DFT results

At the G₀W₀@r²SCAN level, Zr₅Ti₇O₂₄ (zirconium titanium oxide) in Pc shows a calculated smallest vertical QP gap minus fundamental QP gap (G₀W₀ without e–h interaction) of 0.01 eV.

According to r²SCAN, the (0001) surface plane of SrRh intermetallic in R3̄m has a surface energy per unit area of 0.23 J m-2.

At the r²SCAN level, Y₃CBi in Cmmm shows a compression modulus of 71 GPa.

According to the study of doping limits (r²SCAN+rVV10, against HSE06's band edges), In3AsSe3 in Cm has an upper limit of the Fermi level under n-type doping, measured down from the CBM of -0.267 eV.

At the r²SCAN+rVV10 level, Bi₂FeO₆ (bismuth iron oxide) in P321 shows a formation energy of -1.26 eV/atom.

According to GGA-PBEsol, TiAg₂₀Au₁₅ intermetallic in Pmm2 has a volume of 16.8 Å³ per atom.

According to r²SCAN, Th6MnHg2 in P-62m has an energy cost of the most favourable interchange of two atoms of different species of 0.55 eV.

At the HSE level, ZnAs (zinc arsenide) in Pbca shows a calculated band gap Eg of 0.91 eV. Experimentally, it has a band gap of 0.9 eV (diffuse reflectance).

At the r²SCAN level, the (10-2) surface of Mn2Fe3Al3 in Cm shows a surface energy per unit area of 1.89 J m-2.

At the HSE level, wulfenite (PbMoO4) in I41/a shows a calculated band gap Eg of 3.74 eV.

At the rev-vdW-DF2 level, BiTe in P-3m1 shows a mass density of 8.01 g cm⁻³, an energy above the lowest-energy combination of other phases of 4 meV atom⁻¹ and a total DOS at the Fermi energy of 0.03 per eV per atom. As measured, it has a density of 8.23 g/cm³ (tsumoite, calculated from X-ray cell).

At the r²SCAN level, the (131) surface plane of MnFeB₃ (manganese iron boride) in Cmcm shows a work function of 4.88 eV.